When Hf₂GaBi₃ (space group P4̄m2, No. 115) is calculated with AM05, the atomic volume is 23.4 Å³ per atom.

We ran MACE-MPA-0 (machine-learned potential) on V₃C₂N (space group Immm, No. 71) and found that its atomic volume is 8.9 Å³ per atom.

We ran HSE06+D3(BJ) on Freon 12 (space group Fdd2, No. 43) and found that its atomic volume is 20.6 Å³ per atom.

We ran r²SCAN on B7NP6 (space group I-4m2) (-3.6% uniaxial strain along [001]) and found that its atomic volume is 10.6 Å³ per atom.

We ran HSE on Pb₂Si₃Ge₅ (space group R3m, No. 160) and found that its atomic volume is 25.1 Å³ per atom.

We ran r2SCAN+rVV10 on RbK₄F₅ (space group C2/m, No. 12) and found that its atomic volume is 19.1 Å³ per atom.

Measurements on CdTe (F-43m) find a volume of 34.01 Å³/atom (diffraction). We ran r²SCAN on hexagonal cadmium(II) telluride and found that its atomic volume is 35.3 Å³ per atom.

Experiment gives NiWO4 (P2/c) a volume of 10.65 Å³/atom (diffraction). We ran DFT-LDA on wolframite-type nickel tungsten oxide (remark: not the ground state) and found that its atomic volume is 10.0 Å³ per atom.

We ran DFT-LDA on CaZn4S5 (space group I-4m2) and found that its atomic volume is 20.4 Å³ per atom.

We ran GGA-PBEsol on Mg₃Lu (space group Fm3̄m, No. 225) and found that its atomic volume is 23.2 Å³ per atom.

We ran PET-OMat-S+D3(BJ) (machine-learned potential) on AgHSe (space group Aem2) (+3% biaxial strain in the (100) plane) and found that its atomic volume is 20.2 Å³ per atom.

When stannite Cu2ZnSiTe4 (space group I-42m) is calculated with HISS+SOC, the atomic volume is 26.6 Å³ per atom.

When CaPd2Sn (space group P4/mmm) is calculated with GGA-PBEsol, the atomic volume is 18.6 Å³ per atom.

When HfSn₃S₇Se (space group P3m1, No. 156) is calculated with r2SCAN+rVV10, the atomic volume is 23.3 Å³ per atom.

We ran PBE0 on LiHg₂BSe₄ (space group I4̄, No. 82) ((001) in-plane biaxial strain of -3%) and found that its atomic volume is 22.3 Å³ per atom.

When ZrTiNi₂Ge₄ (space group P4mm, No. 99) (pressure: 20 GPa) is calculated with r2SCAN+rVV10, the atomic volume is 13.5 Å³ per atom.